[DFT (r2SCAN)] trigonal ordered In₀.₅Ga₀.₅P (P3m1, no. 156) (remark: without LO-TO splitting): top optical phonon = 371 cm-1; vs experiment: In0.5Ga0.5P (alloy, F-43m): highest zone-centre phonon 372 cm⁻¹ (infrared transmission)
[DFT-PBE] trigonal AlGa₂P₂Sb (P3m1, no. 156) (remark: without LO-TO splitting): top optical phonon = 413 cm-1
[DFT-PBE] HfSTe, sheet, -1.2% biaxial strain in its plane (remark: without LO-TO splitting): top optical phonon = 292 cm-1
[DFT-PBE] orthorhombic N₂TaV (Pmm2, no. 25) (remark: without LO-TO splitting): top optical phonon = 628 cm-1
[BLYP] TiGeO4 (F-43m), at 1.5 GPa (remark: without LO-TO splitting): top optical phonon = 995 cm-1
[PET-OMat-S (machine-learned potential)] ZrMnAuIn (P4mm) (remark: without LO-TO splitting): top optical phonon = 181 cm-1
[PET-MAD-S 1.6 (machine-learned potential)] orthorhombic ordered Mg₀.₅Zn₀.₅Se₀.₂₅Te₀.₇₅ (Pmm2, no. 25), [001]–[010] shear strain: +3.6% (remark: without LO-TO splitting): top optical phonon = 286 cm-1
[PBE+D3(BJ)] hexagonal WS₂ (tungsten disulfide) (P6₃/mmc, no. 194), (0001)-plane biaxial strain: +4.5%, cell clamped out of plane (remark: without LO-TO splitting): top optical phonon = 413 cm-1; vs experiment: unstrained WS2 (P63/mmc): highest zone-centre phonon 438.3 cm⁻¹ (powder, 300 K, infrared reflectance)
[DFT-PBEsol] tetragonal AuGaSeTe (P4mm, no. 99) (remark: without LO-TO splitting): top optical phonon = 186 cm-1
[SevenNet-0+D3(BJ) (machine-learned potential)] inverse perovskite InNTi₃, +0.75% uniaxial strain parallel to [110] (remark: without LO-TO splitting): top optical phonon = 339 cm-1
[GFN1-xTB (tight binding)] monoclinic CN₄Si₂ (P2₁/m, no. 11), uniaxial ε_[010] = +2%, ε⊥ = 0 (remark: without LO-TO splitting): top optical phonon = 1081 cm-1
[PET-OMat-S (machine-learned potential)] monoclinic ordered CoPtGe₀.₅Si₁.₅ (Pm, no. 6) (remark: without LO-TO splitting): top optical phonon = 397 cm-1
[DFT-PBEsol] WC-type MoN (P-6m2) (remark: without LO-TO splitting): top optical phonon = 508 cm-1
[SevenNet-0 (machine-learned potential)] trigonal Co₂NiSi₆ (P-3m1, no. 164) (remark: without LO-TO splitting): top optical phonon = 383 cm-1
[DFT-PBE] tetragonal O₆Pb₂SnZr (P4/mmm, no. 123) (remark: without LO-TO splitting): top optical phonon = 715 cm-1
[DFT (LDA)] trigonal ordered InP₀.₅Sb₀.₅ (P3m1, no. 156), +1.5% uniaxial strain parallel to [0001] (remark: without LO-TO splitting): top optical phonon = 296 cm-1